Calculated properties

When CuBa2Se3 (#14) is calculated with HSE06, the volume is 30.1 Å³ per atom.

When Ba2SrWO6 (R-3) is calculated with HSE06, the volume is 15.8 Å³ per atom.

We ran r²SCAN+rVV10 on RuY3Sb6 (#59) and found that its volume is 26.1 Å³ per atom.

When Mn2V2O7 (manganese pyrovanadate) (#43) is calculated with r²SCAN+U, the volume is 13.2 Å³ per atom. In experiments on Mn2V2O7 (C2/m), the volume is 12.85 Å³/atom (diffraction).

When RhPt3O5 (#1) is calculated with r²SCAN, the volume is 12.4 Å³ per atom.

We ran r²SCAN on Co2LaAs2 (#139) and found that its volume is 17.3 Å³ per atom. Measurements on Co2LaAs2 (I4/mmm) find a volume of 17.21 Å³/atom (298 K, diffraction).

When CuLu3O6 (#2) is calculated with r²SCAN+U, the volume is 12.2 Å³ per atom.

We ran r²SCAN on Cr5B4 (#83) and found that its volume is 9.4 Å³ per atom.

When CaMnSiO5 (C2/c) is calculated with r²SCAN+U, the volume is 10.9 Å³ per atom.

When In4YN5 (#160) is calculated with r²SCAN, the volume is 15.6 Å³ per atom.

When Ni3AlO6 (R3) is calculated with r²SCAN, the volume is 8.9 Å³ per atom.

We ran r²SCAN on Mn6GeSi (P4/mmm) and found that its volume is 12.4 Å³ per atom.

We ran r²SCAN on GaAuTi2 (#59) and found that its volume is 16.4 Å³ per atom.

We ran r²SCAN on ordered Ge0.25Si0.75 (#12) and found that its volume is 20.8 Å³ per atom.

We ran r²SCAN on Ni2Fe3Si3 (#193) and found that its volume is 11.2 Å³ per atom.

We ran r²SCAN+rVV10 on AlO4N (#67) and found that its volume is 10.4 Å³ per atom.

When NdMnGe (P4/nmm) is calculated with r²SCAN, the volume is 21.7 Å³ per atom.

We ran r²SCAN+rVV10 on Sc(AsF6)F2 (P42/m) and found that its volume is 19.6 Å³ per atom.

We ran r²SCAN+rVV10 on Mo2N (dimolybdenum nitride) (#194) and found that its volume is 11.9 Å³ per atom. Experiment gives Mo2N (I41/amd) a volume of 11.76 Å³/atom (diffraction).

When olivine-type calcium thiosilicate is calculated with r²SCANh, the volume is 24.7 Å³ per atom.

When BePd2IrMn2 (#123) is calculated with r²SCAN, the volume is 13.2 Å³ per atom.

When MoIrAl3 (Pm-3m) is calculated with r²SCAN, the volume is 15.0 Å³ per atom.

We ran r²SCAN+rVV10 on Ta3Te5 (#12) and found that its volume is 26.5 Å³ per atom.

We ran r²SCAN+rVV10 on BiOS (#2) and found that its volume is 19.5 Å³ per atom.

When BeZrTe (P-3m1) is calculated with r²SCAN, the volume is 21.5 Å³ per atom.

When NbScSe4 (#164) is calculated with r²SCAN+rVV10, the volume is 24.6 Å³ per atom.

We ran r²SCAN+rVV10 on Au2SO3Se3 (#51) and found that its volume is 22.5 Å³ per atom.

We ran r²SCAN+rVV10 on Sn2O (#129) and found that its volume is 20.6 Å³ per atom.

We ran r²SCAN+rVV10 on Cu2SrF6 (#15) and found that its volume is 13.0 Å³ per atom.

When MnRh3Sb4 (P2/m) is calculated with r²SCAN+rVV10, the volume is 19.4 Å³ per atom.

We ran r²SCAN+rVV10 on TiGeMoS4 (#1) and found that its volume is 19.1 Å³ per atom.

We ran r²SCAN on MoRu2Sr4O12 (#148) and found that its volume is 12.7 Å³ per atom.